First-principles data

- α-TeO2 (P41212): HSE06 maximum directional lattice thermal conductivity κ_lat at T = 300 K (BTE with HSE06 force constants) 3.26 W/m·K
- RbCrV3O8 (Cm), temperature: 300: HSE06 (remark: without scattering by spins, k-mesh untested) maximum directional lattice thermal conductivity κ_lat at T = 300 K (BTE with HSE06 force constants) 13.81 W/m·K, mean lattice contribution to the thermal conductivity at 300 K with all elements monoisotopic (Boltzmann equation, HSE06) 7.80 W/m·K, lattice thermal conductivity along the a axis at 300 K from the Boltzmann transport equation with HSE06 4.61 W/m·K, κ_L along b at 300 K (BTE, HSE06) 13.81 W/m·K, component of the lattice thermal conductivity tensor along c at 300 K (DFT-HSE06, BTE) 4.84 W/m·K
- sulvanite-type Cu3TaS4 (No. 215), temperature: 300: HSE06 maximum directional lattice thermal conductivity κ_lat at T = 300 K (BTE with HSE06 force constants) 4.95 W/m·K, mean lattice contribution to the thermal conductivity at 300 K with all elements monoisotopic (Boltzmann equation, HSE06) 4.97 W/m·K, Γ_4ph/Γ_total of heat-carrying modes (300 K, BTE, HSE06) 13.0 %, κ-weighted median phonon MFP (HSE06, BTE, 300 K) 148.2 nm, lattice thermal conductivity along the a axis at 300 K from the Boltzmann transport equation with HSE06 4.95 W/m·K, κ_L along b at 300 K (BTE, HSE06) 4.95 W/m·K
- CsCuPTe2Se (P21/c): HSE06 maximum directional lattice thermal conductivity κ_lat at T = 300 K (BTE with HSE06 force constants) 0.33 W/m·K
- zinc-blende ZnS (No. 216), temperature: 300: HSE06 maximum directional lattice thermal conductivity κ_lat at T = 300 K (BTE with HSE06 force constants) 35.46 W/m·K, mean lattice contribution to the thermal conductivity at 300 K with all elements monoisotopic (Boltzmann equation, HSE06) 39.56 W/m·K, Γ_4ph/Γ_total of heat-carrying modes (300 K, BTE, HSE06) 17.0 %, κ-weighted median phonon MFP (HSE06, BTE, 300 K) 305.5 nm, lattice thermal conductivity along the a axis at 300 K from the Boltzmann transport equation with HSE06 35.46 W/m·K, κ_L along b at 300 K (BTE, HSE06) 35.46 W/m·K; vs lab value: thermal conductivity 0.26 W/(cm K), or 26 W/(m K) (zincblende, 300 K)
- La3TaO7 (Pnma), temperature: 300: HSE06 maximum directional lattice thermal conductivity κ_lat at T = 300 K (BTE with HSE06 force constants) 3.00 W/m·K, mean lattice contribution to the thermal conductivity at 300 K with all elements monoisotopic (Boltzmann equation, HSE06) 2.45 W/m·K, Γ_4ph/Γ_total of heat-carrying modes (300 K, BTE, HSE06) 12.1 %, κ-weighted median phonon MFP (HSE06, BTE, 300 K) 15.6 nm, lattice thermal conductivity along the a axis at 300 K from the Boltzmann transport equation with HSE06 3.00 W/m·K, κ_L along b at 300 K (BTE, HSE06) 2.28 W/m·K
- LiPtO(AsO4) (No. 2): HSE06 maximum directional lattice thermal conductivity κ_lat at T = 300 K (BTE with HSE06 force constants) 10.73 W/m·K
- MnAl2O4 spinel (Fd-3m), temperature: 300: HSE06 (remark: without scattering by spins) maximum directional lattice thermal conductivity κ_lat at T = 300 K (BTE with HSE06 force constants) 19.00 W/m·K, mean lattice contribution to the thermal conductivity at 300 K with all elements monoisotopic (Boltzmann equation, HSE06) 19.01 W/m·K, lattice thermal conductivity along the a axis at 300 K from the Boltzmann transport equation with HSE06 19.00 W/m·K, κ_L along b at 300 K (BTE, HSE06) 19.00 W/m·K, component of the lattice thermal conductivity tensor along c at 300 K (DFT-HSE06, BTE) 19.00 W/m·K
- HfSn2O6 (No. 136), temperature: 300: HSE06 maximum directional lattice thermal conductivity κ_lat at T = 300 K (BTE with HSE06 force constants) 28.56 W/m·K, mean lattice contribution to the thermal conductivity at 300 K with all elements monoisotopic (Boltzmann equation, HSE06) 26.12 W/m·K, Γ_4ph/Γ_total of heat-carrying modes (300 K, BTE, HSE06) 3.3 %, κ-weighted median phonon MFP (HSE06, BTE, 300 K) 104.0 nm, lattice thermal conductivity along the a axis at 300 K from the Boltzmann transport equation with HSE06 23.83 W/m·K, κ_L along b at 300 K (BTE, HSE06) 23.83 W/m·K
- Sc4Zr3O12 (No. 2): HSE06 maximum directional lattice thermal conductivity κ_lat at T = 300 K (BTE with HSE06 force constants) 3.98 W/m·K
- InAl4N5 (Cmc21), temperature: 300, grain: 20: HSE06 maximum directional lattice thermal conductivity κ_lat at T = 300 K (BTE with HSE06 force constants) 79.84 W/m·K, mean lattice contribution to the thermal conductivity at 300 K with all elements monoisotopic (Boltzmann equation, HSE06) 67.02 W/m·K, Γ_4ph/Γ_total of heat-carrying modes (300 K, BTE, HSE06) 2.0 %, κ-weighted median phonon MFP (HSE06, BTE, 300 K) 538.8 nm, lattice thermal conductivity along the a axis at 300 K from the Boltzmann transport equation with HSE06 50.46 W/m·K, κ_L along b at 300 K (BTE, HSE06) 70.30 W/m·K
- Al2SiO5 (I41/amd), temperature: 300: HSE06 maximum directional lattice thermal conductivity κ_lat at T = 300 K (BTE with HSE06 force constants) 22.62 W/m·K, mean lattice contribution to the thermal conductivity at 300 K with all elements monoisotopic (Boltzmann equation, HSE06) 18.15 W/m·K, Γ_4ph/Γ_total of heat-carrying modes (300 K, BTE, HSE06) 7.0 %, κ-weighted median phonon MFP (HSE06, BTE, 300 K) 28.0 nm, lattice thermal conductivity along the a axis at 300 K from the Boltzmann transport equation with HSE06 22.62 W/m·K, κ_L along b at 300 K (BTE, HSE06) 22.62 W/m·K; vs lab value: Al2SiO5 (sillimanite, Pnma): thermal conductivity 9.1 W/(m K) (dense, approximate)
- Tl2Ca2O5 (No. 12), temperature: 300: HSE06 maximum directional lattice thermal conductivity κ_lat at T = 300 K (BTE with HSE06 force constants) 2.93 W/m·K, mean lattice contribution to the thermal conductivity at 300 K with all elements monoisotopic (Boltzmann equation, HSE06) 2.03 W/m·K, Γ_4ph/Γ_total of heat-carrying modes (300 K, BTE, HSE06) 15.8 %, κ-weighted median phonon MFP (HSE06, BTE, 300 K) 6.2 nm, lattice thermal conductivity along the a axis at 300 K from the Boltzmann transport equation with HSE06 1.73 W/m·K, κ_L along b at 300 K (BTE, HSE06) 2.93 W/m·K
- GeS2 (No. 122), temperature: 300: HSE06 maximum directional lattice thermal conductivity κ_lat at T = 300 K (BTE with HSE06 force constants) 8.95 W/m·K, mean lattice contribution to the thermal conductivity at 300 K with all elements monoisotopic (Boltzmann equation, HSE06) 8.00 W/m·K, Γ_4ph/Γ_total of heat-carrying modes (300 K, BTE, HSE06) 17.7 %, κ-weighted median phonon MFP (HSE06, BTE, 300 K) 40.4 nm, lattice thermal conductivity along the a axis at 300 K from the Boltzmann transport equation with HSE06 7.20 W/m·K, κ_L along b at 300 K (BTE, HSE06) 7.20 W/m·K
- PdPtS2 (No. 47), temperature: 300: HSE06 maximum directional lattice thermal conductivity κ_lat at T = 300 K (BTE with HSE06 force constants) 88.75 W/m·K, mean lattice contribution to the thermal conductivity at 300 K with all elements monoisotopic (Boltzmann equation, HSE06) 73.45 W/m·K, Γ_4ph/Γ_total of heat-carrying modes (300 K, BTE, HSE06) 7.0 %, κ-weighted median phonon MFP (HSE06, BTE, 300 K) 179.9 nm, lattice thermal conductivity along the a axis at 300 K from the Boltzmann transport equation with HSE06 88.75 W/m·K, κ_L along b at 300 K (BTE, HSE06) 55.35 W/m·K
- BeAl4S7 (No. 12): HSE06 maximum directional lattice thermal conductivity κ_lat at T = 300 K (BTE with HSE06 force constants) 4.69 W/m·K
- Y2GeO5 (No. 62), temperature: 300: HSE06 maximum directional lattice thermal conductivity κ_lat at T = 300 K (BTE with HSE06 force constants) 11.35 W/m·K, mean lattice contribution to the thermal conductivity at 300 K with all elements monoisotopic (Boltzmann equation, HSE06) 8.18 W/m·K, Γ_4ph/Γ_total of heat-carrying modes (300 K, BTE, HSE06) 2.8 %, κ-weighted median phonon MFP (HSE06, BTE, 300 K) 70.4 nm, lattice thermal conductivity along the a axis at 300 K from the Boltzmann transport equation with HSE06 6.79 W/m·K, κ_L along b at 300 K (BTE, HSE06) 11.35 W/m·K
- ScHSe (No. 187), temperature: 300, grain: 20: HSE06 maximum directional lattice thermal conductivity κ_lat at T = 300 K (BTE with HSE06 force constants) 19.61 W/m·K, mean lattice contribution to the thermal conductivity at 300 K with all elements monoisotopic (Boltzmann equation, HSE06) 20.88 W/m·K, Γ_4ph/Γ_total of heat-carrying modes (300 K, BTE, HSE06) 7.2 %, κ-weighted median phonon MFP (HSE06, BTE, 300 K) 28.3 nm, lattice thermal conductivity along the a axis at 300 K from the Boltzmann transport equation with HSE06 17.48 W/m·K, κ_L along b at 300 K (BTE, HSE06) 17.48 W/m·K
- Be5Si2N6 (No. 21), temperature: 300: HSE06 maximum directional lattice thermal conductivity κ_lat at T = 300 K (BTE with HSE06 force constants) 121.22 W/m·K, mean lattice contribution to the thermal conductivity at 300 K with all elements monoisotopic (Boltzmann equation, HSE06) 112.04 W/m·K, Γ_4ph/Γ_total of heat-carrying modes (300 K, BTE, HSE06) 1.8 %, κ-weighted median phonon MFP (HSE06, BTE, 300 K) 136.7 nm, lattice thermal conductivity along the a axis at 300 K from the Boltzmann transport equation with HSE06 121.22 W/m·K, κ_L along b at 300 K (BTE, HSE06) 101.52 W/m·K
- Cu2NiGeO4 (No. 12), temperature: 300: HSE06 (remark: without scattering by spins) maximum directional lattice thermal conductivity κ_lat at T = 300 K (BTE with HSE06 force constants) 40.72 W/m·K, mean lattice contribution to the thermal conductivity at 300 K with all elements monoisotopic (Boltzmann equation, HSE06) 29.69 W/m·K, lattice thermal conductivity along the a axis at 300 K from the Boltzmann transport equation with HSE06 39.91 W/m·K, κ_L along b at 300 K (BTE, HSE06) 24.74 W/m·K, component of the lattice thermal conductivity tensor along c at 300 K (DFT-HSE06, BTE) 20.95 W/m·K
- TiGe7O16 (No. 65), temperature: 300: HSE06 maximum directional lattice thermal conductivity κ_lat at T = 300 K (BTE with HSE06 force constants) 43.75 W/m·K, mean lattice contribution to the thermal conductivity at 300 K with all elements monoisotopic (Boltzmann equation, HSE06) 29.68 W/m·K, Γ_4ph/Γ_total of heat-carrying modes (300 K, BTE, HSE06) 3.5 %, κ-weighted median phonon MFP (HSE06, BTE, 300 K) 54.4 nm, lattice thermal conductivity along the a axis at 300 K from the Boltzmann transport equation with HSE06 21.97 W/m·K, κ_L along b at 300 K (BTE, HSE06) 20.31 W/m·K
- ZnAl4As4S (No. 160), temperature: 300: HSE06 maximum directional lattice thermal conductivity κ_lat at T = 300 K (BTE with HSE06 force constants) 21.64 W/m·K, mean lattice contribution to the thermal conductivity at 300 K with all elements monoisotopic (Boltzmann equation, HSE06) 20.74 W/m·K, Γ_4ph/Γ_total of heat-carrying modes (300 K, BTE, HSE06) 11.8 %, κ-weighted median phonon MFP (HSE06, BTE, 300 K) 166.5 nm, lattice thermal conductivity along the a axis at 300 K from the Boltzmann transport equation with HSE06 21.64 W/m·K, κ_L along b at 300 K (BTE, HSE06) 21.64 W/m·K
- B1 LuN, temperature: 300: HSE06 maximum directional lattice thermal conductivity κ_lat at T = 300 K (BTE with HSE06 force constants) 30.40 W/m·K, mean lattice contribution to the thermal conductivity at 300 K with all elements monoisotopic (Boltzmann equation, HSE06) 30.42 W/m·K, Γ_4ph/Γ_total of heat-carrying modes (300 K, BTE, HSE06) 12.6 %, κ-weighted median phonon MFP (HSE06, BTE, 300 K) 44.3 nm, lattice thermal conductivity along the a axis at 300 K from the Boltzmann transport equation with HSE06 30.40 W/m·K, κ_L along b at 300 K (BTE, HSE06) 30.40 W/m·K
- LaAlO3 (No. 74), temperature: 300, grain: 20: HSE06 maximum directional lattice thermal conductivity κ_lat at T = 300 K (BTE with HSE06 force constants) 10.42 W/m·K, mean lattice contribution to the thermal conductivity at 300 K with all elements monoisotopic (Boltzmann equation, HSE06) 9.79 W/m·K, Γ_4ph/Γ_total of heat-carrying modes (300 K, BTE, HSE06) 9.7 %, κ-weighted median phonon MFP (HSE06, BTE, 300 K) 4.4 nm, lattice thermal conductivity along the a axis at 300 K from the Boltzmann transport equation with HSE06 10.42 W/m·K, κ_L along b at 300 K (BTE, HSE06) 8.53 W/m·K; vs lab value: LaAlO3 (R-3c): thermal conductivity 11.5 W/(m K) (295 K, dc heated bar)